Calculated properties

Formula & Space group & Case & observed & Theory & Remark & Result \\
\hline
PbSb2O6 & P-31m & - & volume = 14.49 Å³/atom (diffraction) & PET-OMAD-S (machine-learned potential) & - & average volume per atom 15 Å³ per atom \\
SnSbSe2 & P21/m & - & - & HSE06 hybrid DFT & doubtful: it includes the strain energy of another functional's geometry & ΔHf -0.2 eV/atom \\
Ni3AuSn2 & P63/mmc & - & - & vdW-DF-cx & doubtful: it includes the strain energy of another functional's geometry & ΔHf -0.1 eV/atom \\
C12H10P2Te2 & P1 & - & - & r2SCAN+D3(BJ) & - & ΔHf 0.2 eV/atom \\
Fe4Co2PtNi3 & Amm2 & P = 3 GPa & - & r2SCAN meta-GGA & - & magnetic moment 1.8 μ_B/atom \\
Nb4Au & Fmmm & uniaxial [001] strain of +2.4% & - & DFT (PBEsol) & - & average volume per atom 17 Å³ per atom \\
In2BiS & R-3m & - & - & r2SCAN+D4 & - & ΔHf -0.2 eV/atom \\
D03 Fe3Ge & - & (110) plane strained biaxially by -1% & unstrained Fe3Ge (Pm-3m): ordered moment = 2.2 μB (for Fe, by magnetisation measurements) & DFT (PBEsol) & - & D(E) averaged from about 0.2 eV below to about 0.2 eV above EF 0.764 states/eV per atom; Fermi velocity averaged over the Fermi surface 2.659 10⁵ m/s; electron spin polarization in an energy window around EF -18.98 %; largest atomic spin magnetic moment 2.509 μ_B; average in-plane stress (tensile positive) -4.456 GPa \\